Computed values

At the r²SCAN level, Cs3NaO8 (I-42m) shows a volume of 21.4 Å³ per atom.

According to r²SCAN+U, CeTlCs2F6 (Fm-3m) has a volume of 24.1 Å³ per atom.

According to r²SCAN, LaCa4Sr2 (P3m1) has a volume of 46.1 Å³ per atom.

According to r²SCAN+U, Sr2CrSbO6 (C2/m) has a volume of 12.2 Å³ per atom.

At the r²SCAN level, Rh3Sr2 (Cmce) shows a volume of 22.4 Å³ per atom.

At the r²SCAN+rVV10 level, C8H10Cl2N6Zn (C2/c) shows a volume of 10.9 Å³ per atom.

At the r²SCAN+U level, Ca2Fe(PO4)2·4H2O (P-1) shows a volume of 9.3 Å³ per atom. Experiment gives it a volume of 9.40 Å³/atom (diffraction).

At the r²SCAN level, V2TiSb (Ama2) shows a volume of 15.9 Å³ per atom.

At the r²SCAN level, Zn2GaAl (C2/m) shows a volume of 15.5 Å³ per atom.

At the r²SCAN+rVV10 level, CuYbCeTe3 (Cmcm) shows a volume of 29.2 Å³ per atom.

According to r²SCAN, YCu2In (Pmma) has a volume of 18.6 Å³ per atom. Measurements on YCu2In (Fm-3m) find a volume of 17.98 Å³/atom (diffraction).

At the r²SCAN level, Ru2Si (Cm) shows a volume of 13.2 Å³ per atom.

At the r²SCAN level, Cr8Nb3Si8 (Pnma) shows a volume of 13.3 Å³ per atom.

At the r²SCAN level, Y2Au3Si (Fmmm) shows a volume of 21.1 Å³ per atom.

At the r²SCAN level, Y2Pt3Al9 (C2/c) shows a volume of 16.8 Å³ per atom.

According to r²SCAN+rVV10, Sn3LiCl7 (C2221) has a volume of 27.8 Å³ per atom.